With DD-r2SCANH with spin-orbit coupling, we obtain for Tl3BO3 in No. 176 a calculated energy gap of 2.42 eV. Calculations on L12 Pd3Sn in No. 221 with the RPA on formation and cohesion (on PBEsol's orbitals) yield a cohesive energy in the random-phase approximation of 3.99 eV per atom. Calculations on TaFeP in P-62m with r2SCAN meta-GGA yield a largest local moment of 1.85 μ_B, a magnetisation μ0M of 0.00 T, an absolute value of the spin polarization at EF of 0.0 % and an energy change from FM to the most stable non-FM ordering of -32 meV per magnetic atom. Experiment gives Li2MgSiO4 (P21/c) a volume of 10.51 Å³/atom (diffraction). Calculations on Li2MgSiO4 in No. 7 with DFT (PBEsol) yield an average volume per atom of 10.3 Å3/atom.